Computed values

- NaLiNb2O6 (space group R32): GGA-PBE volume per atom 11.5 Å³/atom
- Al3As2Sb (space group Cm), +2% biaxial strain in the (001) plane: r²SCAN volume per atom 25.5 Å³/atom
- tetragonal Al$_2$AsP (space group P-4m2): r²SCAN volume per atom 21.7 Å³/atom
- ilmenite-type SnTiO$_3$: GGA-PBEsol volume per atom 15.3 Å³/atom
- t-HfO$_2$, under uniaxial strain of +3% in the [100] direction: PET-OMAD-S (machine-learned potential) volume per atom 11.0 Å³/atom [experiment: unstrained HfO2 (P21/c): volume 11.53 Å³/atom (diffraction)]
- cubic Na$_3$InF$_6$ (space group Fm-3m), at 10 GPa: DFT-LDA volume per atom 12.5 Å³/atom
- tetragonal WS$_3$ (space group P4/mbm): PET-OMat-S (machine-learned potential) (remark: doubtful: it relaxed to a cell whose proportions differ from the given one's by over 8%) volume per atom 40.2 Å³/atom
- monoclinic ZrTi$_3$O$_8$ (space group P2), at 5 GPa: AM05 volume per atom 10.4 Å³/atom
- tetragonal Sr$_2$ZrSnO$_6$ (space group P4/m): MACE-MPA-0 (machine-learned potential) volume per atom 14.1 Å³/atom
- Pt2GeSi (space group Pmc21): PET-OMAD-S (machine-learned potential) volume per atom 15.5 Å³/atom
- trigonal InGaAs$_2$ (space group P3m1): GFN1-xTB (tight binding) volume per atom 25.2 Å³/atom
- SnPt2Se6 (space group P-3m1), +2% biaxial strain in the (0001) plane: rev-vdW-DF2 volume per atom 22.6 Å³/atom
- rhombohedral Ga$_4$Al$_3$P$_7$ (space group R3m): GGA-PBEsol volume per atom 20.3 Å³/atom
- tetragonal KBiHf$_2$O$_6$ (space group P4/mmm): PET-OMat-S (machine-learned potential) volume per atom 14.0 Å³/atom
- rhombohedral PdNiSi$_4$ (space group R-3m): GGA-PBE volume per atom 15.0 Å³/atom
- rhombohedral MgS$_2$ (space group R-3m), C2/m symmetry prior to optimization: GGA-PBE volume per atom 20.9 Å³/atom